Calculated properties

| compound | space group | case | measured | method | remark | result |
|---|---|---|---|---|---|---|
| H₂SeO₄ | P2₁2₁2₁ | ε_[010] = +1%, uniaxial | - | r2SCAN+D3(BJ) | - | mean electron effective mass 0.62 m_e |
| Ba₂ZrSnO₆ | P4/mmm | under 8 GPa pressure, initially orthorhombic Amm2 | BaZr0.5Sn0.5O3 (alloy, Pm-3m) at ambient pressure: band gap = 4.2 eV (UV-vis diffuse reflectance at room temperature) | HSE06@PBE | - | computed band gap 5.77 eV |
| β-Ge3N4 | P63/m | +1% biaxial strain in the (0001) plane | - | PBE0@PBE | - | computed smallest direct gap 3.933 eV |
| Nb₂RuAg | P4/mmm | - | - | MACE-MPA-0 (machine-learned potential) | - | formation energy 0.01 eV/atom |
| scandium tantalate | Cmc2₁ | - | - | PBEsol | - | lattice constant a 3.718 Å; lattice constant b 15.68 Å; lattice constant c 5.193 Å; density 6.359 g/cm³; mean distance to the nearest neighbour 1.955 Å |
| Ca₂HfPtO₆ | C2/m | - | - | PBEsol | - | hole mass (harmonic mean over directions) 2.715 m_e |
| Hf₄PtSi₃ | Pm | +4.5% equibiaxial strain in (001), other strain components zero | - | LDA | - | density of states within about 0.2 eV of the Fermi level 0.631 states/eV per atom |
| CoPd₃Si₄ | Pm | - | - | PBEsol | - | volume 13.7 Å³/atom |
| Tl₄HfSnF₁₂ | P3̄m1 | - | - | r2SCAN+rVV10 | - | computed band gap 4.83 eV |
| 1:2 ordered perovskite barium magnesium niobate | - | - | a = 5.776, c = 7.089 Å (hexagonal perovskite, ceramic, 298 K), density = 6.236 g/cm³ (1:2 ordered hexagonal perovskite, theoretical density from lattice parameters) | PBE | - | lattice constant a 5.824 Å; lattice constant c 7.147 Å; density 6.060 g/cm³; mean distance to the nearest neighbour 2.178 Å |
| Sc2SeTe2 | - | sheet | - | LDA | - | lowest optical phonon at the zone centre (negative if imaginary) 56.57 cm⁻¹ |
| PdTiSi2 | Pmn21 | on the lattice of PdNiSi2 | - | PBEsol | - | mean distance to the nearest neighbour 2.412 Å; mean distance from the Ti site to its 10 nearest neighbours 2.582 Å |
| CoNiO₂ | R3̄m | - | - | PBE | - | lattice constant a 2.912 Å; lattice constant c 15.14 Å; density 6.702 g/cm³; mean distance to the nearest neighbour 2.095 Å; shortest distance from Co to its first shell of neighbours 2.117 Å; longest distance from Co to its first shell of neighbours 2.117 Å |
| AsAlN₂ | P3m1 | - | - | r²SCAN | - | volume 14.3 Å³/atom |
| Fe₂GaN₃ | Imm2 | biaxially strained by +2.4% in the (100) plane | - | SevenNet-0 (machine-learned potential) | - | volume 10.5 Å³/atom |
| zinc oxide | P4/mmm | biaxially strained by -2.4% in the (001) plane | unstrained ZnO (wurtzite, P63mc): band gap = 3.37 eV | r²SCAN | doubtful: the gap is so narrow that the bands may be crossed or inverted | computed band gap 0.12 eV |
| ordered Sr₀.₅Ca₀.₅O | R3̄m | ε_[0001] = +2.4%, uniaxial | - | rigid-ion Morse (force field) | - | volume 15.3 Å³/atom |
| Sr2HfPbO6 | Fm-3m | - | - | PBEsol | - | mean electron effective mass 0.32 m_e |
| ordered GeS₀.₅Se₀.₅ | P2₁/m | biaxially strained by +3.6% in the (001) plane | - | rev-vdW-DF2 | - | longest distance from Ge to its first shell of neighbours 2.619 Å; strain normal to the (001) plane -1.861 % |
| Au₂In | P6₃/mmc | - | - | PW91 | - | density of states within about 0.2 eV of the Fermi level 0.286 states/eV per atom |
| ordered Ti₂In₀.₅Al₀.₅N | P6̄m2 | biaxially strained by -1.2% in the (112̄0) plane | - | PBEsol | - | volume 13.2 Å³/atom |
| ordered Ta₀.₅Nb₀.₅N | Imm2 | - | - | PBEsol | - | volume 10.6 Å³/atom |
| GaHF₂ | P4/mmm | - | - | MS2 | - | formation energy -1.55 eV/atom |
| Hg₃SSeTe | P3m1 | - | - | PET-OMat-S+D3(BJ) (machine-learned potential) | - | formation energy -0.12 eV/atom |
| monoclinic AlNbO4 | C2/m | -1.5% biaxial strain in the (001) plane | - | PBE | - | volume 11.8 Å³/atom |
| AgI | F-43m | - | static permittivity = 10 (sphalerite) | PBE | - | static dielectric constant 7.4 |
| Cd3Ga | R-3m | - | - | LDA | - | computed band gap 0.00 eV |
| MgSn₃O₄ | Cm | - | - | r²SCAN | - | mean electron effective mass 0.64 m_e |
| ordered W₀.₇₅Mo₀.₂₅S₂ | P6̄m2 | ε_[11̄00] = +0.5%, uniaxial | - | PBE+D3(BJ) | - | energy relative to the unstrained cell 0.315 meV/atom; uniaxial stress, positive in tension 1.157 GPa |
| TiPt₂Se₃S₃ | - | two-dimensional crystal | - | PBE+D3(BJ) | - | mean distance to the nearest neighbour 2.451 Å; height between the outermost atoms 12.92 Å; lattice constant a 3.592 Å; mean distance from the Ti site to its 6 nearest neighbours 2.516 Å |
| ordered HfS₁.₅Se₀.₅ | P3m1 | under 4 GPa pressure | - | GW (G0W0 from PBE) | - | computed smallest direct gap 2.057 eV |
| inverse perovskite Sc₃InC | - | - | - | PBEsol | - | longitudinal speed of sound in a polycrystal 6.845 km/s; transverse speed of sound in a polycrystal 4.298 km/s; elastic Debye temperature 534.7 K |